First-principles data

## Al2PSb (space group I-42d), -0.8% uniaxial strain along [100]
r2SCAN results
volume: 24.5 Å³/atom

## beta-As2Te3 (space group No. 166)
HSE06+D3 results
volume: 27.4 Å³/atom
observed: As2Te3 (C2/m): volume = 28.47 Å³/atom (diffraction)

## 3R-Ta2CS2 (space group R-3m)
r2SCAN+D3(BJ) results
volume: 15.8 Å³/atom

## trigonal Bi2SbTe3 (space group No. 164)
PET-OMat-S+D3(BJ) (machine-learned potential) results
volume: 33.0 Å³/atom

## orthorhombic ordered GeS0.6Se0.4 (space group No. 71)
PBEsol results
volume: 20.0 Å³/atom

## orthorhombic Ag2Se2SnTe (space group No. 36), at 0.5 GPa
r2SCAN results
volume: 29.4 Å³/atom

## AgNiS2 (space group P63/mmc)
r2SCAN results
volume: 17.4 Å³/atom

## orthorhombic Cl5InMg (space group No. 71)
SevenNet-l3i5 (machine-learned potential) results
volume: 28.3 Å³/atom

## tetragonal CoFe7 (space group No. 139)
EAM (force field) results
volume: 11.6 Å³/atom

## Pb5Se4Te (space group P3m1)
PBEsol results
volume: 36.3 Å³/atom

## Ag5Al6 (space group Immm)
TM results
volume: 16.7 Å³/atom

## rhombohedral S7SeSn3Ti (space group No. 160), +2% uniaxial strain parallel to [0001]
HSE06 results
volume: 23.4 Å³/atom

## AgZnPO4 (space group I-4)
PBEsol results
volume: 13.4 Å³/atom
observed: AgZnPO4 (P21/c): volume = 14.08 Å³/atom (296 K, diffraction)

## cubic MnNi3S4 (space group No. 215)
r2SCAN results
volume: 16.6 Å³/atom

## BaIrAlO6 (space group P312)
N12 results
volume: 14.1 Å³/atom

## cubic BaF6RbRh (space group No. 216)
LDA results
volume: 14.3 Å³/atom

## rhombohedral ordered W0.5Mo0.5N (space group No. 166)
MACE-MPA-0 (machine-learned potential) results
volume: 10.5 Å³/atom

## Cu6MgGe (space group Cmmm), Cmmm order
PET-OMat-S (machine-learned potential) results
volume: 13.0 Å³/atom

## monoclinic AuCrPd3 (space group No. 15), FM
PBEsol results
volume: 14.8 Å³/atom

## cubic SiV (space group No. 198)
rMS-RPBEl results
volume: 13.2 Å³/atom

## monoclinic AsIn3S3 (space group No. 8)
r2SCAN results
volume: 28.1 Å³/atom

## hexagonal CoRh3 (space group No. 194)
PBEsol results
volume: 12.9 Å³/atom

## orthorhombic MoNi2Ru3 (space group No. 38), -2% uniaxial strain parallel to [100]
r2SCAN results
volume: 12.8 Å³/atom

## Mo2W2S7Te (space group P3m1)
r2SCAN+D3(BJ) results
volume: 18.7 Å³/atom